DFT results

With r²SCAN+rVV10, we obtain for La3HfSb5 (P63/mcm) an E_f of -1.22 eV atom⁻¹.
As measured, LiHg (Pm-3m) has a formation enthalpy of -87 kJ/mol (291 K, thermochemical data quoted from Bichowsky and Rossini). With r²SCAN, we obtain for LiHg (P63/mmc) an E_f of -0.24 eV atom⁻¹.
Calculations on V2ReIr (#225) (NM calculation) with r²SCAN yield an E_f of -0.38 eV atom⁻¹.
With r²SCAN, we obtain for NaB2F7 (#5) an E_f of -3.10 eV atom⁻¹.
Calculations on Ta2Os5CuB2 (#127) with GGA-PBE yield an E_f of -0.23 eV atom⁻¹.
Calculations on Co2GaAl4 (#63) with r²SCAN yield an E_f of -0.35 eV atom⁻¹.
Experiment gives BP (F-43m) a formation enthalpy of -115 kJ/mol (give or take 0.024, from β-rhombohedral boron and white phosphorus, at 298 K, by fluorine combustion calorimetry). With r²SCAN, we obtain for BP (#194) an E_f of -0.08 eV atom⁻¹.
Calculations on Rb2CuCrCl6 (#225) with r²SCAN+U yield an E_f of -1.61 eV atom⁻¹.
With GGA-PBE, we obtain for PrB2 (#191) an E_f of -0.23 eV atom⁻¹.
With GGA-PBE, we obtain for LiCa2Tl (Fm-3m) an E_f of -0.30 eV atom⁻¹.
Calculations on K3Cu6S7 (#115) with r²SCAN yield an E_f of -0.61 eV atom⁻¹.
With r²SCAN, we obtain for Sc2NiPdP2 (#31) an E_f of -1.28 eV atom⁻¹.
With r²SCANh, we obtain for Na3AlAs2 (Ibam) an E_f of -0.68 eV atom⁻¹.
With r²SCAN, we obtain for Sc2Hf5O13 (P1) an E_f of -3.77 eV atom⁻¹.
Calculations on Sc3RhC4 (#71) with r²SCAN yield an E_f of -0.61 eV atom⁻¹.
Measurements on Tl2O (R-3m) find a formation enthalpy of -178.7 kJ/mol, or -0.6174 eV/atom (298 K). Calculations on Tl2O (#166) with r²SCAN+rVV10 yield an E_f of -0.68 eV atom⁻¹.
Experiment gives SrO (NaCl type, Fm-3m) a formation enthalpy of -592 kJ/mol (298 K). With GGA-PBE, we obtain for CsCl-type SrO an E_f of -2.31 eV atom⁻¹.
With GGA-PBE, we obtain for Mg2SnTe4 (I-4) an E_f of -0.53 eV atom⁻¹.
Calculations on CsTlBr3 (#225) with r²SCAN+rVV10 yield an E_f of -1.28 eV atom⁻¹.
With r²SCAN, we obtain for SrAl2S4 (Cccm) an E_f of -1.69 eV atom⁻¹.
Calculations on Ti4PdCd (P4/mmm) with r²SCAN yield an E_f of -0.25 eV atom⁻¹.
With r²SCAN+rVV10, we obtain for HgBO2 (#14) an E_f of -1.73 eV atom⁻¹.
With r²SCAN+rVV10, we obtain for AcGeN (#14) an E_f of -0.92 eV atom⁻¹.
With r²SCAN, we obtain for Sr2Rh3CuP4 (#115) an E_f of -0.92 eV atom⁻¹.
Calculations on WSe3Br6 (#147) with r²SCAN+rVV10 yield an E_f of -0.33 eV atom⁻¹.
With r²SCAN, we obtain for Fe3AlO6 (#146) an E_f of -2.06 eV atom⁻¹.
Measurements on CoF2 (P42/mnm) find a formation enthalpy of -692 kJ/mol (single crystal, 298 K). Calculations on CoF2 (#154) with r²SCAN+U yield an E_f of -2.15 eV atom⁻¹.
Calculations on SrTaO2N (#46) with r²SCAN yield an E_f of -2.67 eV atom⁻¹.
Calculations on CsRuBr6 (#216) with r²SCAN yield an E_f of -0.77 eV atom⁻¹.
Calculations on Rb2AgAuF8 (#69) with r²SCAN yield an E_f of -1.93 eV atom⁻¹.
Calculations on Pb5Bi2O8 (#99) with r²SCAN+rVV10 yield an E_f of -1.17 eV atom⁻¹.
In the lab, MgCN2 (R-3m) shows a formation enthalpy of -61 kcal/mol (298 K). With GGA-PBE, we obtain for MgCN2 (#166) an E_f of -0.60 eV atom⁻¹.